Calculated properties

CdCs2Ge3Se8 in No. 19 was studied in r2SCAN meta-GGA, where its theoretical Eg (direct) equals 1.98 eV. When it is measured, the band gap is 2.49 eV (orthorhombic).
Within vdW-DF2, ISSc in No. 59 is found to have a formation energy per atom of -1.8 eV/atom.
cubic spinel CdCr2O4 was studied in HSE06+D3 (remark: in its own antiferromagnetic order), where its total magnetic moment per atom equals 0.0 Bohr magnetons per atom.
fcc Ca in No. 225 was studied in PBE+D3, where its atomic volume equals 40 Å³ per atom. Experimentally, it has a volume of 43.93 Å³/atom (298 K, diffraction).
B2 MgY was studied in r2SCAN meta-GGA, where its isotropic shear modulus equals 26.6 GPa, its orientation-averaged Young's modulus equals 66.6 GPa, its ν (polycrystalline) equals 0.251, its elastic stiffness c11 equals 60.3 GPa, its elastic stiffness c33 equals 60.3 GPa and its elastic stiffness c44 equals 45.5 GPa. Measurements on it find a shear modulus of 26.8 GPa (Voigt average from measured stiffnesses), a C11 of 53.3 GPa and a C44 of 39 GPa.
Within r2SCAN meta-GGA, thiospinel CuRh2S4 is found to have a total magnetic moment per atom of 0.0 Bohr magnetons per atom.
Within PBE0, galaxite (Al2MnO4) is found to have a formation energy per atom of -2.9 eV/atom. In experiments on Al2MnO4 (Fd-3m), the formation enthalpy is -2104.6 kJ/mol (298 K).
K2PdSe10 in Pbam was studied in GGA-PBEsol, where its formation energy per atom equals -0.4 eV/atom.
CdSe4SnTl2 in No. 121 was studied in revPBE, where its formation energy per atom equals -0.4 eV/atom.
Within vdW-DF-cx, orthorhombic Co2Si is found to have a length of lattice vector a of 4.823 Å, a unit-cell edge length b of 3.680 Å and a lattice constant c of 6.991 Å. In experiments on Co2Si (Pnma), a = 4.906, b = 3.729, c = 7.09 Å (powder, Guinier X-ray diffraction, on the paper's own axes).
rhombohedral Sb2Te3 in R-3m was studied in r²SCAN, Reuss's bound, as under hydrostatic pressure, where its incompressibility equals 17 GPa. When it is measured, the bulk modulus is 44.8 GPa (single crystal).
Within r²SCAN+rVV10, GdC2 in I4/mmm (remark: in its own antiferromagnetic order) is found to have a total magnetic moment per atom of 0.0 Bohr magnetons per atom.
rhombohedral BiFeO3 was studied in B3LYP, where its theoretical VBM–CBM gap equals 3.6 eV.
Within rev-vdW-DF2, Al2Li3 in No. 166 is found to have an atomic volume of 16 Å³ per atom.
Within HSE06 hybrid DFT, chalcopyrite AgGaSe2 (remark: of the electrons alone, at long wavelengths) is found to have a n of 2.63 and a refractive index anisotropy (Δn) of 0.0229. Experiment gives AgGaSe2 (I-42d) a refractive index of 2.57 (chalcopyrite) and a size of the birefringence of 0.033 (single crystal, negative (ne < no)).
NaYbS2 in R-3m was studied in r²SCAN+rVV10, where its formation energy per atom equals -1.9 eV/atom.
Within vdW-DF2, Ba2Cl2Cu3O4 in No. 139 is found to have a total magnetic moment per atom of 0.1 Bohr magnetons per atom.
Within B3LYP, As2Mn2Zn in No. 164 is found to have an atomic volume of 21 Å³ per atom. Measurements on As2Mn2Zn (P-3m1) find a volume of 19.13 Å³/atom (diffraction).
CeRu2Si2 in No. 139 was studied in vdW-DF-cx, where its length of lattice vector a equals 4.169 Å and its lattice constant c equals 9.605 Å. Experiment gives it a = 4.197, c = 9.797 Å (body-centred tetragonal ThCr2Si2 type, diffraction).
In3Ru in No. 136 (r2SCAN-optimized structure) was studied in HISS, where its theoretical VBM–CBM gap equals 0.6 eV.
Within LAK, CrS in No. 15 (remark: in its own antiferromagnetic order) is found to have a total magnetic moment per atom of 0.0 Bohr magnetons per atom.
Within r²SCAN+rVV10, Cl5Ta in No. 12 is found to have an atomic volume of 26 Å³ per atom. In the lab, it shows a volume of 26.38 Å³/atom (193 K, diffraction).
CrB-type BNb in No. 63 was studied in B3LYP, where its length of lattice vector a equals 3.317 Å, its unit-cell edge length b equals 8.785 Å and its lattice constant c equals 3.176 Å. In experiments on BNb (Cmcm), a = 3.298, b = 8.724, c = 3.166 Å (diffraction, on the paper's own axes).
Within GGA-PBE, Cs2Ge3Te8Zn in No. 19 is found to have a theoretical VBM–CBM gap of 0.5 eV. Measurements on it find a band gap of 1.07 eV (orthorhombic).